Calculated properties

formula; space group; case; method; remark; result; measured
Cd3HgTe4; R3m; at 0.5 GPa; DFT-HSE06; -; "lattice constant a 4.623 Å; lattice constant c 45.26 Å; density 6.233 g/cm³; mean distance to the nearest neighbour 2.830 Å; shortest distance from Cd to its first shell of neighbours 2.828 Å; longest distance from Cd to its first shell of neighbours 2.834 Å"; -
tetragonal In3Ru; P42/mnm; shear strain of +3.6% between the [001] and [110] directions; HISS; -; computed band gap 0.53 eV; -
tetragonal NiTa; P4/mmm; -; DFT-HSE06; -; volume 14.0 Å³/atom; -
Mg2Cd2HgTe5; R3m; -; r2SCAN+SOC; doubtful: it includes the strain energy of another functional's geometry; formation energy -0.68 eV/atom; -
trigonal TaHf2Se4Te2; P3m1; +1% uniaxial deformation along [1-100], cell otherwise fixed; HSE06+D3(BJ); -; "density of states within about 0.2 eV of the Fermi level 0.302 states/eV per atom; energy relative to the unstrained cell 0.808 meV/atom; uniaxial stress, positive in tension 1.134 GPa"; -
monoclinic Ni3CoFe2; P2/m; lattice parameters set to Fe2CoPt3 values; DFT-PBEsol; -; "density of states within about 0.2 eV of the Fermi level 0.982 states/eV per atom; spin polarisation near the Fermi level -64.99 %; largest spin moment on one atom 2.926 μB"; -
orthorhombic P2Se5; Fdd2; lattice parameters set to As2Se5 values; DFT-PBEsol; -; "mean distance to the nearest neighbour 2.298 Å; mean distance from the P site to its 3 nearest neighbours 2.300 Å"; -
tetragonal Ga4PAs2Sb; I-42m; lattice parameters set to Al4PAs2Sb values; DFT-HSE06; -; computed smallest direct gap 1.220 eV; -
monoclinic YSi; P21/m; -; DFT-r2SCAN; -; volume 21.7 Å³/atom; -
CdHg3Zn4S8; P3m1; -; PET-OMat-S+D3(BJ) (machine-learned potential); -; "elastic constant C44 19.49 GPa; Poisson's ratio (Hill average) 0.347; longitudinal speed of sound in a polycrystal 4.032 km/s; transverse speed of sound in a polycrystal 1.952 km/s; elastic Debye temperature 231.6 K"; -
fcc Au; -; -; DFT-r2SCAN; -; resistivity at 300 K 2.9 μΩ cm; resistivity = 2.35 μΩ cm (DC)
L12 NbZn3; Pm-3m; -; DFT-PBEsol; -; volume 14.5 Å³/atom; volume = 15.22 Å³/atom (diffraction)